Simulation summary

Heusler TiCo2Mn (space group Fm-3m) / PBEsol / mean atomic volume 12.0 Å³/atom
SnSiO4 (space group I41md), on the lattice of SiGeO4 / HSE06+D3(BJ)-ATM / computed band-gap energy 6.36 eV
rock-salt CsCl (space group Fm-3m) / LDA / mean electronic dielectric constant ε_∞ 2.637 / static refractive index n(0) averaged over directions 1.624 / double refraction (n_e − n_o) 0.000 [measured: refractive index 1.534 (rock-salt, at 589 nm, high-temperature phase); CsCl (Pm-3m): electronic permittivity 2.63 (290 K)]
potassium tantalum niobium oxide K2TaNbO6 (space group P4mm) / PET-MAD-S 1.6 (machine-learned potential) / mean atomic volume 12.9 Å³/atom
indium aluminum oxide InAlO3 (space group R32), +2.25% uniaxial strain along [1-100] / PBEsol (remark: doubtful) / hole effective mass (harmonic mean over directions) 1.633 m_e
tungsten molybdenum oxide W3MoO12 (space group I4mm), -1% uniaxial strain along [110] / LDA / E_strain 0.970 meV atom⁻¹ / tension-positive uniaxial stress -2.186 GPa
calcium cobalt oxide CaCo2O4 (space group Cmcm), -1.5% biaxial strain in the (001) plane / LDA / lattice parameter a 2.853 Å / length of lattice vector b 9.189 Å / unit-cell parameter c 9.479 Å / mass density 5.933 g/cm3 / average nearest-neighbor distance 1.919 Å / distance from cobalt to the closest atom in its first coordination shell 1.846 Å
cadmium zinc oxide CdZnO2 (space group R3m), +1% biaxial strain in the (11-20) plane, other dimensions held / SevenNet-l3i5+D3(BJ) (machine-learned potential) (remark: without LO-TO splitting) / ω_max(Γ) 523 cm^-1
Ge2SSe (space group Pmn21), +1.2% biaxial strain in the (010) plane / GW (G0W0 from PBE) / computed band-gap energy 1.41 eV [measured: unstrained Ge2SSe (alloy, Pnma): band gap 1.38 eV (polarised absorption and photoreflectance)]
In2MoO6 (space group P-31m) / PET-OMat-S (machine-learned potential) / incompressibility 176 GPa
VS2, sheet, +1% biaxial strain in its plane / r2SCAN / largest local magnetic moment (spin contribution) 0.948 μB / E_strain 2.555 meV atom⁻¹ / mean in-plane stress (σ_xx + σ_yy)/2 (negative in compression) 1.373 N/m
tungsten molybdenum oxide W2MoO9 (space group Cmmm), -1% uniaxial strain along [010] / PBEsol / lattice parameter a 7.424 Å / length of lattice vector b 12.67 Å / unit-cell parameter c 3.804 Å / mass density 5.639 g/cm3 / average nearest-neighbor distance 1.897 Å / distance from oxygen to the closest atom in its first coordination shell 1.887 Å